Crystal	Symmetry	Case	Theory	Remark	Result	measured
KH2PO3S	Cm	-	GGA-PBEsol	-	lattice constant a 6.490 Å; lattice constant b 6.254 Å; lattice constant c 5.907 Å; density 2.233 g/cm³; mean distance to the nearest neighbour 1.503 Å; β of the conventional cell 109.3 °	a = 6.549, b = 6.317, c = 5.894 Å (293 K, X-ray diffraction, on the paper's own axes)
Y4CuO7	C2/m	-	r²SCAN	-	lattice constant a 12.50 Å; lattice constant b 3.847 Å; lattice constant c 8.885 Å; density 5.710 g/cm³; mean distance to the nearest neighbour 2.111 Å; β of the conventional cell 133.7 °	-
IrCo2RuSi4	Pmmm	5 GPa	r²SCAN	-	lattice constant a 3.234 Å; lattice constant b 3.776 Å; lattice constant c 7.562 Å; density 9.415 g/cm³; mean distance to the nearest neighbour 2.473 Å; shortest distance from Si to its first shell of neighbours 2.467 Å	-
Ag2HgGeTe2S2	C2	-	GGA-PBEsol	-	lattice constant a 8.423 Å; lattice constant b 11.71 Å; lattice constant c 5.922 Å; density 6.300 g/cm³; mean distance to the nearest neighbour 2.463 Å; β of the conventional cell 133.2 °	-
BaHfSb2O8	C2/m	-	HSE	-	lattice constant a 8.876 Å; lattice constant b 5.927 Å; lattice constant c 8.000 Å; density 5.427 g/cm³; mean distance to the nearest neighbour 1.951 Å; β of the conventional cell 92.11 °	-
CdMn3Se2Te2	R3m	1.5 GPa	GGA-PBEsol	not the ground state	lattice constant a 4.248 Å; lattice constant c 41.78 Å; density 5.268 g/cm³; mean distance to the nearest neighbour 2.557 Å; shortest distance from Se to its first shell of neighbours 2.472 Å; longest distance from Se to its first shell of neighbours 2.613 Å	-
Sn2Ge3Se5	Immm	-	r²SCAN	-	lattice constant a 4.072 Å; lattice constant b 5.797 Å; lattice constant c 20.52 Å; density 5.830 g/cm³; mean distance to the nearest neighbour 2.840 Å; shortest distance from Ge to its first shell of neighbours 2.815 Å	-
MnPt7	I4/mmm	+2.25% uniaxial strain along [001]	GGA-PBEsol	doubtful: the k-mesh, or the interpolation on it, may be too coarse	lattice constant a 5.487 Å; lattice constant c 7.918 Å; mean distance to the nearest neighbour 2.744 Å; shortest distance from Mn to its first shell of neighbours 2.744 Å; longest distance from Mn to its first shell of neighbours 2.772 Å	-
Sr5CaMg4	P4/mmm	-	r²SCAN	-	lattice constant a 4.183 Å; lattice constant c 22.53 Å; density 2.423 g/cm³; mean distance to the nearest neighbour 3.669 Å	-
IrNi4CuAl4	Cm	+3% isotropic strain within the (100) plane	GGA-PBEsol	-	lattice constant a 13.41 Å; lattice constant b 3.992 Å; lattice constant c 5.179 Å; density 8.118 g/cm³; mean distance to the nearest neighbour 2.446 Å; shortest distance from Cu to its first shell of neighbours 2.449 Å	-
PuNTe	P4/nmm	+1% isotropic strain within the (001) plane	GGA-PBEsol	-	lattice constant a 3.896 Å; lattice constant c 7.289 Å; density 11.58 g/cm³; mean distance to the nearest neighbour 2.549 Å; shortest distance from N to its first shell of neighbours 2.230 Å; longest distance from N to its first shell of neighbours 2.230 Å	-
C2I4O2Pt2	C2/c	-0.8% isotropic strain within the (010) plane	r2SCAN+D3(BJ)	-	lattice constant a 10.58 Å; lattice constant b 9.052 Å; lattice constant c 12.92 Å; density 5.517 g/cm³; mean distance to the nearest neighbour 1.879 Å; shortest distance from O to its first shell of neighbours 1.137 Å	-